Compound	Symmetry	System	Functional	Computed electronic band gap [eV]	experiment
Sr2SbPSe6	-	isolated sheet	PBE+D3	1.76	-
InGaP2	Pmn21	-	PBEsol	0.98	InGaP2 (alloy, F-43m): band gap = 1.9 eV (295 K)
(010)-oriented orthorhombic IrCo2Al surface	Immm	4.1 Å film	PBEsol	0.00	-
(10-10)-oriented trigonal Nb2N3 surface	P-3m1	10.4 Å film	r2SCAN	0.00	-
rhombohedral CdCl2	R-3m	isolated sheet, 3 layers	PBE0@PBE	5.73	bulk CdCl2 (R-3m): band gap = 6.4 eV (single crystal, near-normal-incidence reflectance)
monoclinic AlSe	C2/m	isolated sheet, 3 layers	GLLB-SC	2.63	-
orthorhombic Nb6B3C	Amm2	-	PBEsol	0.00	-
monoclinic ordered AlTe0.375Se0.375S0.25	Pm	-	HSE06@PBE	1.56	-
monoclinic AlGa5P6	Cm	-	PBEsol	1.56	-
(100)-oriented tetragonal ordered Ba0.5Sr0.5HfO3 surface	I-42m	11.6 Å film	PBE	3.70	-
(101)-oriented tetragonal LaCo2As2 surface	I4/mmm	11.4 Å film	PBE	0.00	-
monoclinic BiPTa2O4Se4	Cm	-	PBE0@PBE	2.97	-